{"compound": "LaTaON2", "space_group": "I212121", "method": "r2SCAN", "ρ_calc [g/cm^3]": 9.11, "energy relative to the most stable decomposition products [meV per atom]": 25, "crystal binding energy relative to isolated atoms [eV per atom]": 7.09}
{"compound": "Co2 Cs1 Nb1 S6", "space_group": "No. 5", "method": "r2SCAN", "magnetization M [μB per atom]": 0.0}
{"compound": "Na1 O4 Rb1 Sc2", "space_group": "No. 10", "method": "r²SCAN+rVV10", "magnetization M [μB per atom]": 0.0}
{"compound": "ordered CuBr₀.₅Cl₀.₅", "space_group": "No. 115", "method": "HSE06", "calculated bandgap energy [eV]": 2.3}
{"compound": "Al1 In1 O6 Te1", "space_group": "No. 149", "method": "a calculation of effective masses (r²SCAN on HSE06's structure, without spin-orbit coupling)", "effective hole mass m_h* along the direction of smallest mass [mₑ]": 2.21, "hole effective mass in the heaviest direction [mₑ]": 17.33, "separation ΔE between the top valence band and the next lower band at the hole band edge [eV]": 0.54, "r2SCAN minimum direct CB1–CB2 splitting near the CBM [eV]": 4.37, "minimum splitting between the top two valence bands near the VBM [eV]": 0.06}
{"compound": "Al1 Mo2 O8 Tl1", "space_group": "No. 164", "method": "r2SCAN", "ε_inf": 3.26, "frequency of the softest optical mode at the Brillouin-zone center [cm⁻¹]": -22, "max. Gamma-point phonon frequency (incl. LO/TO splitting) [cm⁻¹]": 1013, "zero-frequency birefringence": 0.41}
{"compound": "defect chalcopyrite HgGa2Se4", "space_group": "I-4", "method": "an optimally tuned hybrid with spin-orbit coupling", "calculated bandgap energy [eV]": 2.0, "observed": "band gap 1.95 eV"}
{"compound": "ThC2", "space_group": "P3121", "method": "PBEsol", "ρ_calc [g/cm^3]": 9.44, "DOS at the Fermi level [per eV per atom]": 0.38, "observed": "ThC2 (monoclinic, C2/c): density 8.96 g/cm³"}